DFT results

compound & symmetry & case & theory & remark & result & measured \\
\hline
Co2 Fe7(10-10) surface & P-3m1, No. 164 & 6.9 Å thick film & DFT (PBEsol) & - & surface formation energy 3.01 J/m² & - \\
L12 TaRh₃ & - & zirconium incorporated on the tantalum sublattice (Zr_Ta), substitution level 1/8 & HSE06 hybrid DFT & doubtful: it includes the strain energy of another functional's geometry & substitutional energy -0.52 eV & - \\
Mo1 Rh4(110) surface & I4/m, No. 87 & 4.3 Å thick film & HSE06 hybrid DFT & - & E_vac − E_F 4.18 eV & - \\
LaVO4 & I41/a & (001) surface, 14.8 Å film & WC & doubtful: it includes the strain energy of another functional's geometry & surface formation energy 0.73 J/m² & - \\
ordered ReSe₀.₅Te₁.₅ & P-1, No. 2 & sheet, thickness of 2 layers & rVV10 & - & electron affinity (EA) 4.10 eV & - \\
tetragonal magnesium cobalt hydride & - & neutral magnesium-on-cobalt antisite (Mg_Co), cell size N_atoms = 32 & MS1 & doubtful & total spin moment per cell 0.999 μB & - \\
Ge2 Ni2 Pd1 Si1 & P4mm, No. 99 & - & SCAN & - & near-Fermi-level density of states (DOS, window half-width ≈ 0.4 eV) 0.436 states/eV per atom & - \\
Al7 Co4 Ni1 Pt2 & Pm, No. 6 & - & SevenNet-l3i5 (machine-learned potential) & - & bulk modulus K 188 GPa & - \\
Ag2 Pt1 Sr5 & P-1, No. 2 & cobalt incorporated on the platinum sublattice (Co_Pt), substitution level 1/4 & DFT-LDA & - & near-Fermi-level density of states (DOS, window half-width ≈ 0.4 eV) 0.696 states/eV per atom & - \\
alpha-quartz germania & - & molybdenum incorporated on the germanium sublattice (Mo_Ge), substitution level 1/9 & DFT (PBEsol) & - & substitutional energy 1.42 eV & - \\
Au2 Ca1 Si2 & I4/mmm, No. 139 & - & DFT (PBEsol) & - & volume 18.5 Å3/atom & volume 18.70 Å³/atom (diffraction) \\
Ba1 Cl1 N1 Sr1(11-20) surface & R3m, No. 160 & 15.7 Å thick film & HSE06 hybrid DFT & - & calculated smallest valence-to-conduction band gap at the same k-point 1.748 eV & - \\
nickel selenide (NiSe) & R-3m, No. 166 & sheet, thickness of 2 layers & optB86b-vdW & - & E_vac − E_F 4.84 eV & - \\
Nb & Fd-3m & - & DFT (PBEsol) & - & volume 18.3 Å3/atom & Nb (Im-3m): volume 17.98 Å³/atom (diffraction) \\
Cs2PoAt6 & Fm-3m & - & HSE06 hybrid DFT & - & enthalpy of formation -1.18 eV per atom & - \\
Pd5SnAs2 & Immm & - & mBEEF & - & near-Fermi-level density of states (DOS, window half-width ≈ 0.4 eV) 0.477 states/eV per atom & - \\
Fe2 Mn4 Ni3 Pt1(110) surface & P4mm, No. 99 & 6.0 Å thick film & DFT (PBEsol) & doubtful & maximum local spin moment 3.633 μB & - \\
Ca3 Mg4(101) surface & I4/mmm, No. 139 & 11.1 Å thick film & WC & - & calculated band gap 0.00 eV & - \\
CuAl2-type AgIn₂ & - & ruthenium incorporated on the indium sublattice (Ru_In), with 25% ruthenium & OFR2 & - & near-Fermi-level density of states (DOS, window half-width ≈ 0.4 eV) 0.552 states/eV per atom & - \\
Ca1 Rb2 S3 Se1 Zn2 & Cm, No. 8 & - & DFT (PBEsol) & - & static dielectric constant ε_0 10.0 & - \\
Ag2 In3 Sn3 & C222, No. 21 & - & DFT (PBEsol) & - & volume 23.3 Å3/atom & - \\
B-vanadium(V) oxide & - & - & optB86b-vdW & - & calculated largest gap near E_F 1.315 eV; calculated gap between the highest occupied and lowest unoccupied levels 1.315 eV & V2O5 (orthorhombic Pmmn): optical gap 2.08 eV (powder, 300 K, UV-vis diffuse reflectance) \\
La3Bi2Te & Immm & - & DFT-LDA & doubtful: it includes the strain energy of another functional's geometry & enthalpy of formation -1.30 eV per atom & - \\
ilmenite-type ZnGeO3 & R-3 & Co substituting for Zn, 12.5% Co & r2SCAN meta-GGA & - & total spin moment per cell 3 μB; maximum local spin moment 2.615 μB & - \\
Y3Au2Ga & P4/mmm & (110) surface, 5.0 Å film & r2SCAN meta-GGA & - & E_vac − E_F 3.38 eV & - \\
Pb6 Sr1 Y1 & Fm-3m, No. 225 & - & LAK & doubtful & near-Fermi-level density of states (DOS, window half-width ≈ 0.4 eV) 0.414 states/eV per atom & - \\
Al4 Ga4 N7 P1 & Cm, No. 8 & neutral gallium vacancy (V_Ga) (site 2 of 4), cell size N_atoms = 32 & PBEsol+SOC & doubtful: the moment doesn't fit the electron count, so bands are partly filled on this k-mesh & total spin moment per cell 1.989 μB; maximum local spin moment 0.395 μB; maximum absolute local orbital moment 0.000 μB & - \\
La4CSe3 & P2/c & (110) surface, 10.7 Å film & r2SCAN+D3(BJ) & doubtful: it includes the strain energy of another functional's geometry & surface formation energy 0.99 J/m² & - \\
Al5 Rh4 Ru1 & P4/mmm, No. 123 & - & PET-MAD-S 1.6 (machine-learned potential) & - & bulk modulus K 181 GPa & - \\
Nb1 O5 Ta1 & C2, No. 5 & neutral oxygen vacancy (V_O) (site 1 of 6), 28-atom simulation cell, with respect to the elemental phases & optB88-vdW & doubtful: it includes the strain energy of another functional's geometry & defect formation enthalpy ΔH_f 6.64 eV & - \\
C3 Nb1 Ta2 W1 & R3m, No. 160 & - & HISS & - & near-Fermi-level density of states (DOS, window half-width ≈ 0.2 eV) 0.294 states/eV per atom & - \\
Ir1 Rh2 Zn1(100) surface & I-4m2, No. 119 & 7.6 Å thick film & rev-vdW-DF2 & - & near-Fermi-level density of states (DOS, window half-width ≈ 0.2 eV) 1.003 states/eV per atom & - \\